Computed values

Calculations on VSnS4 (space group P-3m1, No. 164) with PBE+D3(BJ) yield a lowest zone-center optical phonon frequency (negative if imaginary) of -134.4 cm^-1.
Calculations on TaSbO5 (space group Pm) (-0.8% biaxial strain in the (100) plane) with HSE06@PBE yield a calculated band gap of 3.43 eV.
Calculations on SnZnO2 (space group P4mm, No. 99) with DFT (LDA) yield a lowest zone-center optical phonon frequency (negative if imaginary) of 153.9 cm^-1.
With DFT-PBEsol, we obtain for La2O2Se (space group P-3m1) (-0.5% biaxial strain in the (10-10) plane) a volume per atom of 20.0 Å³/atom. As measured, unstrained La2O2Se (P-3m1) has a volume of 20.44 Å³/atom (diffraction).
With TPSS, we obtain for Bi2ScAlO6 (space group P4/mmm, No. 123) (under 4 GPa) a volume per atom of 11.7 Å³/atom.
With DFT-PBE, we obtain for CaB6 (space group Pm-3m) (on the lattice of LaB6) (remark: doubtful: differences from other cells or methods may come from unequal k-meshes, smearings or other settings; without LO-TO splitting) a highest Γ-point phonon frequency of 1250 cm^-1. Measurements on CaB6 (Pm-3m) find a highest zone-centre phonon of 1279 cm⁻¹ (powder, Raman at ambient pressure).
With PBEsol+D3(BJ)-ATM, we obtain for In2GaAlO6 (space group P-6m2) a conduction-band effective mass of 0.24 mₑ.
Calculations on ordered CdSe0.5Te0.5 (space group R3m, No. 160) with PET-OMat-S+D3(BJ) (machine-learned potential) yield a volume per atom of 31.6 Å³/atom.